Simulation summary

We ran rev-vdW-DF2 on Fe₂OSeI₂ (P4mm, no. 99) and found that its density is 6.150 g/cm³, its mean distance to the nearest neighbour is 2.414 Å, its lattice constant a is 3.820 Å, its lattice constant c is 8.518 Å and its mean distance from the Fe site to its first shell of neighbours is 2.254 Å. We ran MACE-MPA-0 (machine-learned potential) on intermetallic NiHg (Pm-3m, no. 221) and found that its volume is 16 Å³/atom. In experiments on NiHg (P4/mmm), the volume is 13.99 Å³/atom (diffraction). We ran Stillinger-Weber (force field) on Cd₃S₂Te (P3m1, no. 156) (-1% (0001) biaxial strain) and found that its lowest optical phonon at the zone centre (negative if imaginary) is 58.43 cm⁻¹. When ordered InCl₀.₅I₀.₅ (Amm2, no. 38) ((001) plane strained biaxially by +3.6%, remaining dimensions unchanged) is calculated with GLLB-SC, the mean electron mass is 0.34 m_e. We ran MS2 on calcium cadmium fluoride (CaCdF₄) (P4/mmm, no. 123) and found that its mean electron mass is 0.50 m_e. When ordered In₀.₇₅Al₀.₂₅N (Pm, no. 6) (+1.5% (100) biaxial strain) is calculated with DFT (PBEsol), the volume is 14 Å³/atom. We ran r2SCAN meta-GGA on rocksalt SnSb (Fm-3m, no. 225) and found that its elastic constant C44 is 20.50 GPa, its Poisson's ratio (Hill average) is 0.271, its longitudinal speed of sound in a polycrystal is 3.789 km/s, its transverse speed of sound in a polycrystal is 2.124 km/s and its elastic Debye temperature is 229.3 K. Experimentally, SnSb (rhombohedral, incommensurately modulated superlattice, R-3m) has a Debye temperature of 208 K (calorimetric, specific heat). When MgZn2O3 (R3) (at 5 GPa) is calculated with GLLB-SC, the calculated band gap is 3.6 eV. In experiments on MgZn2O3 (alloy, P63mc), the band gap is 3.99 eV (film, optical transmission). When barium titanium oxide (BaTiO₃) (Amm2, no. 38) (uniaxially strained by -1.6% along [100]) is calculated with DFT (PBE), the energy relative to the unstrained cell is 1.762 meV/atom and the uniaxial stress, positive in tension is -2.615 GPa. When In3Ga2AlAs6 (P3m1) is calculated with DFT (PBE), the volume is 27 Å³/atom. We ran DFT (PBEsol) on cobalt silver indium antimonide (CoAgInSb) (Pmn2₁, no. 31) and found that its net moment is 0.1 μB/atom. We ran DFT (PBEsol) on beta-Si₃N₄ (input structure in space group P63/m) and found that its calculated smallest direct gap is 4.323 eV. When Si3N4 (Fd-3m) is measured, the band gap is 5.05 eV. When MgGeO₃ (R32, no. 155) (4 GPa) is calculated with DFT (PBE) (remark: without LO-TO splitting), the top optical phonon is 699 cm-1. In the lab, MgGeO3 (R-3) at ambient pressure shows a highest zone-centre phonon of 722 cm⁻¹ (powder, Raman and infrared spectroscopy). We ran DFT (PBEsol) on strontium niobium titanium oxide (Sr₂NbTiO₆) (P4/mmm, no. 123) (+3% (110) biaxial strain) and found that its lattice constant a is 3.981 Å, its lattice constant c is 8.153 Å, its density is 5.302 g/cm³, its mean distance to the nearest neighbour is 2.150 Å, its shortest distance from O to its first shell of neighbours is 1.990 Å and its longest distance from O to its first shell of neighbours is 2.041 Å. We ran PET-OMat-S (machine-learned potential) on intermetallic Ta₆NiZn (Pm-3, no. 200) and found that its bulk modulus is 179 GPa. We ran DFT-LDA on SnZnSeTe (R3m) and found that its density of states within about 0.2 eV of the Fermi level is 0.157 states/eV per atom, its mean Fermi velocity is 6.441 10⁵ m/s, its elastic constant C11 is 56.28 GPa, its elastic constant C12 is 38.53 GPa, its elastic constant C13 is 6.34 GPa and its elastic constant C33 is 12.82 GPa. We ran DFT (PBEsol) on a sheet of Ti3S5Se (remark: doubtful) and found that its density of states within about 0.2 eV of the Fermi level is 0.203 states/eV per atom. When Tl₃AsSe₂S (Cm, no. 8) (uniaxially strained by +1.6% along [001]) is calculated with r2SCAN meta-GGA, the volume is 30 Å³/atom. We ran rev-vdW-DF2 on orthorhombic GeS (Pnma) and found that its energy of formation is -0.4 eV/atom. Experiment gives it a formation enthalpy of -0.358 eV/atom (orthorhombic). When ordered Hf₀.₇₅Zr₀.₂₅O₂ (P1, no. 1) is calculated with DFT (PBE), the volume is 12 Å³/atom. When Ti3NiSi4 (Pm) (at 7.5 GPa) is calculated with DFT (PBEsol), the density of states at the Fermi level is 0.484 states/eV per atom. When Pt₂Ti₂SiGe (P-4m2, no. 115) (uniaxially strained by -3.6% along [100]) is calculated with r2SCAN meta-GGA, the calculated band gap is 0.8 eV. When intermetallic FeCu (P4/mmm, no. 123) is calculated with DFT (PBEsol), the density is 8.803 g/cm³, the mean distance to the nearest neighbour is 2.444 Å, the lattice constant a is 2.444 Å, the lattice constant c is 11.31 Å and the mean distance from the Fe site to its 12 nearest neighbours is 2.528 Å. We ran DFT (PBE) on MgZn3O4 (P3m1) (-3% biaxial strain in the (0001) plane) and found that its volume is 12 Å³/atom.